Q: What does r2SCAN give for InSc2SeTe3Tl (space group R3m)?
A: The mean atomic volume is 29.9 A^3/atom.

Q: What does r²SCAN+rVV10 give for In4Te5 (space group P-3m1)?
A: The theoretical energy gap is 0.00 eV.

Task: estimate the r2SCAN result for GaSb4Sn3 (space group Pm-3m).
Answer: ΔHf 0.06 eV/atom

Task: estimate the r²SCAN+U result for CoCr4MgO8 (space group F-43m).
Answer: bulk modulus B 192 GPa

When As2Te3 (C2/m) is measured, the band gap is 1.0 eV (298 K).
Task: estimate the HSE06 result for β-As2Te3 (space group R-3m).
Answer: theoretical minimum direct band gap 0.60 eV

Q: What does r2SCAN give for Zn3WN4 (space group P-43m) (temperature: 300)?
A: The max. principal κL (300 K, BTE, r2SCAN) is 41.97 W/(m K), the mean κ_lat at 300 K with no phonon–isotope scattering (r2SCAN phonon BTE) is 48.42 W/(m K), the fractional four-phonon contribution to the inverse lifetime of heat-carrying phonons at 300 K from Boltzmann transport theory at the r2SCAN level is 8.4 %, the phonon mean free path at which the normalized cumulative κL reaches 0.5 (BTE with r2SCAN, T = 300 K) is 157.8 nm, the lattice thermal conductivity along the a axis at 300 K from the Boltzmann transport equation with r2SCAN is 41.97 W/(m K) and the κL along b at 300 K (r2SCAN, phonon BTE) is 41.97 W/(m K).

Measurements on TiO2 (Pbca) find a volume of 10.72 Å³/atom (diffraction).
Q: What does r2SCAN give for TiO2-OI (space group Pbca)?
A: The mean atomic volume is 9.6 A^3/atom.

Q: What does r2SCAN give for HfTa2C2 (space group R-3m)?
A: The density ρ is 14.13 g/cm3, the decomposition energy (negative if stable) is -4 meV per atom, the energy of cohesion is 8.36 eV/atom and the density of states at the Fermi level is 0.18 per eV per atom.

Task: estimate the HSE06 result for AuGaO2 (space group P63/mmc) (temperature: 300).
Answer: largest principal value of the lattice thermal conductivity tensor at 300 K (HSE06, phonon BTE) 31.43 W/(m K), mean lattice contribution to the thermal conductivity at 300 K with all elements monoisotopic (Boltzmann equation, HSE06) 23.78 W/(m K), fractional four-phonon scattering rate Γ4/Γ_tot of heat-carrying phonons at 300 K from the HSE06 Boltzmann transport equation (BTE) 11.9 %, Λ50 at 300 K (phonon BTE, HSE06) 72.5 nm, κph(300 K) along a from HSE06 Boltzmann transport calculations 19.79 W/(m K) and κL along b at 300 K (BTE, HSE06) 19.79 W/(m K)

Task: estimate the HSE06 result for CsSb2I7 (space group Fmm2).
Answer: theoretical energy gap 1.20 eV

Task: estimate the r2SCAN result for GdO3Ta (011) (space group P21) (remark: may be polar).
Answer: E_surf 1.56 J/m2

Task: estimate the r2SCAN result for F6Mg2Zn (space group Cmmm).
Answer: mean atomic volume 11.1 A^3/atom